Simulation summary

## Co$_{4}$OsAl(001) surface (space group C2/m)
DFT-r2SCAN results
surface energy: 2.5 J/m2

## YZnSn (space group P6$_{3}$/mmc)
DFT-r2SCAN results
volume: 23 Å³/atom

## CaIn$_{2}$ (space group P6$_{3}$/mmc)
r2SCAN+rVV10 results
density: 5.62 g/cm³
cohesive energy: 3.10 eV/atom
states at Fermi level: 0.123 per eV per atom

## La3YO6 (space group R-3), interstitial Ag
the study of a defect (r2SCAN, against HSE06's band edges) results
defect's formation energy in mid-gap, under the growth that favours it: 2.46 eV
interstitial's formation energy in mid-gap, from its element: 2.46 eV

## Cu$_{9}$Ag (space group Pmmm)
DFT-r2SCAN results
density: 9.36 g/cm³
energy above competing phases: 42 meV/atom
cohesive energy: 3.75 eV/atom
states at Fermi level: 0.28 per eV per atom

## Mg5In2Se8 (space group P-3m1)
DD-r2SCANH with spin-orbit coupling results
excess of the least direct gap over the band gap by DD-r2SCANH: 0.00 eV

## chalcopyrite ZnSiAs$_{2}$(110) surface
r2SCAN+rVV10 results
ionization energy: 5.4 eV

## Lu$_{3}$B$_{5}$O$_{12}$ (space group Pmna)
DFT-r2SCAN results
volume: 9 Å³/atom

## Cs$_{2}$PbTe$_{3}$ (space group Pnma)
r2SCAN+rVV10 results
net magnetic moment: 0.0 μB/atom

## CaAg$_{2}$O$_{4}$ (space group I4$_{1}$/a)
DFT-HSE06 results
calculated least direct gap: 2.61 eV

## rock-salt ZrN(100) surface, sites: 2
the study of adsorption in the RPA (on RPBE's orbitals and structures) results
energy of CO on one atom less that at its best other site, in the RPA: -0.08 eV

## CuZn$_{2}$AlSe$_{4}$(102) surface (space group I$\bar{4}$2m)
r2SCAN+rVV10 results
surface energy: 0.6 J/m2

## TbDy$_{2}$Pd (space group Pnma)
DFT-r2SCAN results
shear modulus: 17 GPa
Young's modulus: 47 GPa

## HfTi$_{2}$AlN(130) surface (space group Cmcm)
DFT-r2SCAN results
work function: 3.9 eV

## KAg$_{2}$AsSe$_{4}$ (space group I222)
r2SCAN+rVV10 results
volume: 26 Å³/atom

## KC$_{3}$O$_{4}$N$_{3}$ (space group C2/c)
r2SCAN+rVV10 results
net magnetic moment: 0.0 μB/atom

## Sc$_{2}$NiSi(110) surface (space group Fm$\bar{3}$m), spin-restricted
r2SCAN+rVV10 results
surface energy: 1.4 J/m2

## Pu$_{2}$PCl$_{2}$ (space group R$\bar{3}$m)
r2SCAN+rVV10 results
largest atomic moment: 4.87 μB
magnetisation: 0.00 T
size of the spin polarisation at Fermi level: 0.00 %
lead of parallel spins over the best other order: -89 meV per magnetic atom

## K$_{2}$LiAlP$_{2}$ (space group Ibam)
r2SCAN+rVV10 results
volume: 23 Å³/atom

## Y$_{4}$GaN$_{3}$(0001) surface (space group P6$_{3}$/mmc)
DFT-r2SCAN results
remark: on the Y side of (0001), next to Y
energy of H2's fragments side by side in r2SCAN: -2.49 eV

## orthorhombic perovskite CdHfO$_{3}$
DFT-r2SCAN results
volume: 12 Å³/atom

## Rb$_{24}$La$_{7}$NbSb$_{16}$O$_{48}$ (space group Cm)
DFT-r2SCAN results
volume: 21 Å³/atom

## Zr$_{2}$TiTe$_{4}$ (space group C2/m)
r2SCAN+rVV10 results
formation energy: -1.0 eV/atom

## AlSiSe(0001) surface (space group R$\bar{3}$m)
DFT-r2SCAN results
ionization energy: 5.2 eV

## C54 TiGe$_{2}$
DFT-r2SCAN results
density: 6.75 g/cm³
energy above competing phases: 48 meV/atom
cohesive energy: 4.53 eV/atom
states at Fermi level: 0.33 per eV per atom
experiment: density = 6.69 g/cm³ (TiSi2 type, X-ray)

## Zr2CTe (space group R3m)
DFT-r2SCAN results
bulk modulus: 141 GPa

## MAX-phase V$_{2}$GaC
DFT-r2SCAN results
surface energy of the lowest termination of the easiest face: 1.89 J/m²
work function of the lowest termination of the easiest face: 4.29 eV

## Sr$_{3}$Ir$_{2}$O$_{7}$ (space group P2/c)
DFT-HSE06 results
calculated least direct gap: 1.33 eV
experiment: Sr3Ir2O7 (I4/mmm): smallest direct gap = 0.3 eV (single crystal, 10 K, optical conductivity from ab-plane reflectivity)

## AgAsS$_{2}$ (space group R$\bar{3}$)
r2SCAN+rVV10 results
volume: 21 Å³/atom
experiment: volume = 21.44 Å³/atom (diffraction)

## CoNi$_{8}$(301) surface (space group I4/mmm)
DFT-r2SCAN results
adsorption energy of whole N2 in r2SCAN: -0.49 eV

## Ti$_{11}$Co$_{4}$Ga$_{9}$ (space group Cmmm)
DFT-r2SCAN results
formation energy: -0.5 eV/atom

## MgV$_{36}$Rh$_{17}$C$_{18}$ (space group P$\bar{6}$m2)
DFT-r2SCAN results
calculated band gap: 0.0 eV